DFT results

Au2Pd3Sr [No. 65] by OFR2 → mean atomic volume 19 Å3/atom
Bi2SnIn2 [No. 12], +1% biaxial strain in the (100) plane by MS-B86bl → mean atomic volume 29 Å3/atom
BSeCl [Amm2] by HSE06+D3 → mean atomic volume 26 Å3/atom
Fe2YSiGe [No. 107] by DFT-HSE06 (remark: doubtful: it relaxed to a cell whose proportions differ from the given one's by over 8%) → mean atomic volume 17 Å3/atom
NbBiBa2O6 [No. 148], +2% biaxial strain in the (0001) plane by DFT-r2SCAN → mean atomic volume 16 Å3/atom
GaCsSe2 [No. 15], at 2 GPa by DFT (LDA) → mean atomic volume 28 Å3/atom
YAuSi [P63mc] by DFT-HSE06 → mean atomic volume 20 Å3/atom [measured: volume 20.03 Å³/atom (diffraction)]
NbPt3 [Pm-3m], +0.5% biaxial strain in the (001) plane by DFT-PBEsol → mean atomic volume 15 Å3/atom [measured: unstrained NbPt3 (P21/m): volume 15.35 Å³/atom (diffraction)]
BeMgSe2 [No. 26] by DFT-r2SCAN → mean atomic volume 21 Å3/atom
AlY2ScN4 [No. 10] by DFT (LDA) → mean atomic volume 12 Å3/atom
GaPtHfLi [No. 216] by DFT-HSE06 → mean atomic volume 15 Å3/atom
In4AuAgNi2Cu2 [No. 8] by HISS+SOC → mean atomic volume 17 Å3/atom
Hf3S [R-3c] by HSE12s+SOC → mean atomic volume 21 Å3/atom
TiMn2Ga [Fm-3m], +1.2% biaxial strain in the (001) plane by r²SCAN+rVV10 (remark: doubtful) → mean atomic volume 14 Å3/atom
CrNbN [No. 129] by DFT (LDA) → mean atomic volume 11 Å3/atom [measured: volume 11.36 Å³/atom (diffraction)]
SnHgAg2S4 [No. 121] by DFT (LDA) → mean atomic volume 23 Å3/atom